Computed values

compound & symmetry & case & functional & remark & highest zone-center phonon [cm⁻¹] & measured \\
\hline
KS & P63/mmc & - & DFT-PBEsol & without LO-TO splitting & 455 & - \\
rock-salt ScN & Fm-3m, No. 225 & ε_biax = +1% in the (001) plane & DFT-PBEsol & without LO-TO splitting & 328 & ScN (Fm-3m): highest zone-centre phonon = 340.7 cm⁻¹ (film, spectroscopic ellipsometry) \\
B20 RuGe & P213 & -0.75% biaxial strain in the (001) plane & DFT-PBEsol & without LO-TO splitting & 305 & - \\
rhombohedral Bi2Se3 & R-3m, No. 166 & under 1.5 GPa pressure & PBE+D3 & without LO-TO splitting & 184 & Bi2Se3 (R-3m) at ambient pressure: highest zone-centre phonon = 174.5 cm⁻¹ (single crystal, Raman scattering) \\
La4MgOS6 & P6_3mc, No. 186 & in the La4MnOS6 lattice & DFT-PBE & without LO-TO splitting & 366 & - \\
trirutile ZnTa2O6 & - & - & DFT-PBEsol & without LO-TO splitting & 881 & - \\
wurtzite CdSe & - & - & DFT-PBEsol & without LO-TO splitting & 184 & - \\
PbTiO3 & Amm2, No. 38 & ε_biax = +0.75% in the (001) plane & DFT-PBE & without LO-TO splitting & 585 & unstrained PbTiO3 (tetragonal, P4mm): highest zone-centre phonon = 794 cm⁻¹ (single crystal, A1(LO3) mode, Raman) \\
Cu3TaAs2I2 & Cmm2, No. 35 & under 6 GPa pressure & PET-MAD-S 1.6 (machine-learned potential) & without LO-TO splitting & 288 & - \\
Ba2ZrSnS6 & P4/mmm & - & MACE-MPA-0 (machine-learned potential) & without LO-TO splitting & 338 & - \\
IrCo2Ag & P4/mmm, No. 123 & - & PET-OMat-S (machine-learned potential) & without LO-TO splitting & 221 & - \\
Y2InN3 & Immm, No. 71 & - & PET-MAD-S 1.6 (machine-learned potential) & without LO-TO splitting & 512 & - \\